{"formula": "trigonal VTaNbC₃", "sg": "P3m1, #156", "case": "neutral interstitial carbon (Cᵢ), 24-atom supercell", "xc": "DFT (PBE)", "near-Fermi-level density of states (DOS, window half-width ≈ 0.4 eV) [states/eV per atom]": 0.357}
{"formula": "(11-20) hexagonal HfLiGa surface", "sg": "P-6m2, #187", "case": "4.4 Å slab", "xc": "DFT (PBE)", "near-Fermi-level density of states (DOS, window half-width ≈ 0.2 eV) [states/eV per atom]": 1.157}
{"formula": "(11-20) trigonal GaAlN₂ surface", "sg": "P3m1, #156", "case": "9.4 Å slab", "xc": "PBEsol+D3", "ionisation energy [eV]": 5.8}
{"formula": "WC-type vanadium mononitride", "xc": "revPBE", "remark": "doubtful: it includes the strain energy of another functional's geometry", "formation energy per atom [eV per atom]": -1.0, "expt.": "VN (cubic, Fm-3m): formation enthalpy -217 kJ/mol, or -1.12 eV/atom"}
{"formula": "(100) orthorhombic RuAsP surface", "sg": "Pmn2₁, #31", "case": "5.8 Å slab", "xc": "DFT (PBEsol)", "workfunction [eV]": 4.7}
{"formula": "(100) monoclinic yttrium niobate surface", "sg": "P2₁, #4", "case": "10.2 Å slab", "xc": "DFT (PBE)", "computed E_gap [eV]": 2.8, "expt.": "bulk YNbO4 (C2/c): optical gap 4.4 eV (luminescence excitation spectrum)"}
{"formula": "orthorhombic In₄As₃Sb", "sg": "Amm2, #38", "case": "silicon substitutional on arsenic (Si_As) (site 2 of 2), doped with 16.7% silicon", "xc": "DFT (PBE)", "computed energy separation between the highest filled and lowest empty states [eV]": 0.000}
{"formula": "Ga5Al2PAs6", "sg": "Cm", "case": "Te substituting for As (site 5 of 6), 1 in 18", "xc": "LAK", "remark": "doubtful: it includes the strain energy of another functional's geometry", "ΔE_sub [eV]": 1.5}
{"formula": "(010) orthorhombic Hf₂TiCN₂ surface", "sg": "Imm2, #44", "case": "6.8 Å slab", "xc": "DFT (PBE)", "workfunction [eV]": 2.8}
{"formula": "cadmoselite (cadmium selenide)", "case": "(10-10) face, 7.6 Å slab", "xc": "MACE-MPA-0 (machine-learned potential)", "surface energy per unit area [J/m2]": 0.2}
{"formula": "(11-20) rhombohedral Ga₄AlSb₅ surface", "sg": "R3m, #160", "case": "4.3 Å slab", "xc": "DFT (PBE)", "electron affinity χ [eV]": 3.6}
{"formula": "(001) NaCl-type yttrium monosulfide surface", "case": "8.3 Å slab", "xc": "PBE+SOC", "near-Fermi-level density of states (DOS, window half-width ≈ 0.2 eV) [states/eV per atom]": 0.344}
{"formula": "hexagonal In₂Bi", "sg": "P6₃/mmc, #194", "case": "neutral bismuth vacancy defect (v_Bi), In-rich environment, 36 atoms per supercell", "xc": "DFT (LDA)", "formation energy E_f [eV]": 0.9}
{"formula": "CdSiO3", "sg": "C2/m", "xc": "DFT (PBE)", "computed direct band gap [eV]": 2.131, "expt.": "CdSiO3 (P21/c): band gap 5.1 eV (powder, 10 K, synchrotron UV-VUV luminescence excitation edge)"}
{"formula": "Mo2SSe2Te", "sg": "P3m1", "case": "Sb substituting for Te, 1 in 4", "xc": "optB88-vdW", "remark": "doubtful: it includes the strain energy of another functional's geometry", "ΔE_sub [eV]": 0.8}
{"formula": "tetragonal SiGe", "sg": "I-4m2, #119", "xc": "PW91", "computed E_gap [eV]": 0.5, "expt.": "Si0.5Ge0.5 (alloy, amorphous): optical gap 1.43 eV (film, hydrogenated a-Si,Ge:H, about 50 at.% Ge, magnetron sputtered, Tauc plot)"}
{"formula": "(001) orthorhombic Ir₂Co₃ surface", "sg": "Immm, #71", "case": "6.5 Å slab", "xc": "DFT (r2SCAN)", "workfunction [eV]": 4.9}
{"formula": "monoclinic Zn₂SeTe", "sg": "Cm, #8", "case": "neutral oxygen interstitial defect (Oᵢ), -1.5% biaxial strain in the (11-20) plane, 32-atom supercell", "xc": "DFT (PBEsol)", "largest atomic shift in the host crystal [Å]": 0.538}
{"formula": "(010) monoclinic TiIrO₄ surface", "sg": "P2₁/c, #14", "case": "4.6 Å slab", "xc": "PW91", "workfunction [eV]": 6.2}
{"formula": "(100) monoclinic TiWNi₄ surface", "sg": "C2/m, #12", "case": "3.9 Å slab", "xc": "DFT (PBEsol)", "near-Fermi-level density of states (DOS, window half-width ≈ 0.2 eV) [states/eV per atom]": 1.392}
{"formula": "(11-20) rhombohedral PTaC₂ surface", "sg": "R3m, #160", "case": "6.1 Å slab", "xc": "DFT (PBE)", "electron affinity χ [eV]": 3.8}
{"formula": "W2MoSi6", "sg": "C222", "case": "neutral Mo vacancy, 36-atom cell", "xc": "DFT (PBE)", "average outward relaxation of the first-neighbor shell around the defect [Å]": -0.076, "largest atomic shift in the host crystal [Å]": 0.119}
{"formula": "(0001) rhombohedral InCu₃O₂ surface", "sg": "R-3m, #166", "case": "9.8 Å slab", "xc": "DFT (PBE)", "electron affinity χ [eV]": 4.4}
{"formula": "Ge₄S₄TeSe₃", "case": "nanosheet", "xc": "DFT (LDA)", "computed E_gap [eV]": 0.0}